r2SCAN+rVV10 run on KCu₃I₄ [I222, no. 23] finished: calculated electronic band gap = 2.2 eV
DFT-HSE06 run on TlAuI₂ [C2/m, no. 12] finished: calculated electronic band gap = 3.4 eV
DFT-r2SCAN run on LiTbMgHg₄ [Amm2, no. 38] (remark: 4f levels left out) finished: calculated electronic band gap = 0.0 eV
r2SCAN0 run on Cs2KLaCl6 [R-3] finished: calculated electronic band gap = 7.7 eV
DFT-HSE06 run on Ba₂MgAs₂O₆ [R3̄m, no. 166] finished: calculated electronic band gap = 4.5 eV
DFT-r2SCAN run on LiMgVO₄ [Cmcm, no. 63] finished: calculated electronic band gap = 3.8 eV; vs expt.: band gap = 3.43 eV (powder, UV-Vis diffuse reflectance)
DFT-HSE06 run on Ra₂YPaO₆ [I4/m, no. 87] finished: calculated electronic band gap = 5.5 eV
DFT-HSE06 run on Mn2InAsTe [I4mm] finished: calculated electronic band gap = 1.0 eV
DD-RSH-CAM with spin-orbit coupling run on KLiTe [P6₃/mmc, no. 194] finished: calculated electronic band gap = 3.8 eV
HSE06+D3 run on As₂O₃ (diarsenic trioxide) [I4̄3d, no. 220] finished: calculated electronic band gap = 4.6 eV; vs expt.: As2O3 (monoclinic, P21/c): band gap = 4.0 eV
DFT-HSE06 run on SrPb2TeO6 [R-3] finished: calculated electronic band gap = 4.3 eV
DFT-r2SCAN run on LiMgOs₂O₈ [Cmmm, no. 65] finished: calculated electronic band gap = 0.0 eV
DFT-HSE06 run on CdNiF5 [C2/c] finished: calculated electronic band gap = 3.0 eV
DFT-HSE06 run on TiAs₂Se₅ [C2, no. 5] finished: calculated electronic band gap = 0.5 eV
r2SCANh run on anti-K2NiF4-type Ba₄As₂O finished: calculated electronic band gap = 1.4 eV
DFT-HSE06 run on Li2Pt(OH)6 [P312] finished: calculated electronic band gap = 3.9 eV
DFT-HSE06 run on Na2CuSb [Cmcm] finished: calculated electronic band gap = 1.1 eV
DD-RSH-CAM with spin-orbit coupling run on Ba₂SiS₄ (barium thiosilicate) [Pnma, no. 62] finished: calculated electronic band gap = 5.0 eV
r2SCAN+U run on NiMoO(PO₄) [C2/c, no. 15] finished: calculated electronic band gap = 2.7 eV
DFT-HSE06 run on LuBi₂Se₄Cl [C2/m, no. 12] finished: calculated electronic band gap = 1.9 eV
r2SCAN+D4 run on α-HgI2 [P42/nmc] finished: calculated electronic band gap = 1.5 eV; vs expt.: band gap = 2.13 eV (tetragonal, 300 K, direct)
r2SCANh run on InHf₂NbO₈ [P1, no. 1] finished: calculated electronic band gap = 4.3 eV
r2SCAN+rVV10 run on Na3Ni10O20 [P2/m] finished: calculated electronic band gap = 0.6 eV
DFT-r2SCAN run on ordered K₂.₅Na₀.₅P [P6̄m2, no. 187] finished: calculated electronic band gap = 0.5 eV
evGW0 run on SrHf₄O₉ [I4̄, no. 82] finished: calculated electronic band gap = 6.2 eV
HSE06+D3 run on Tl₂S (thallous sulfide) [P3̄, no. 147] finished: calculated electronic band gap = 0.9 eV; vs expt.: Tl2S (R-3): band gap = 1.0 eV (approximate)
DFT-HSE06 run on Ag₂BiSbSe₄ [Imma, no. 74] finished: calculated electronic band gap = 0.7 eV
DFT-r2SCAN run on Li₄NF [C2/c, no. 15] finished: calculated electronic band gap = 2.5 eV
DFT-HSE06 run on AgAl3Te5 [Cm] finished: calculated electronic band gap = 1.4 eV
DFT-HSE06 run on LiLuO₂ [R3̄m, no. 166] finished: calculated electronic band gap = 6.0 eV
DFT-HSE06 run on brucite magnesium dihydroxide [P3̄m1, no. 164] finished: calculated electronic band gap = 6.3 eV
an optimally tuned hybrid with spin-orbit coupling run on tetragonal CsAuBr₃ perovskite [I4/mmm, no. 139] finished: calculated electronic band gap = 1.7 eV; vs expt.: band gap = 1.6 eV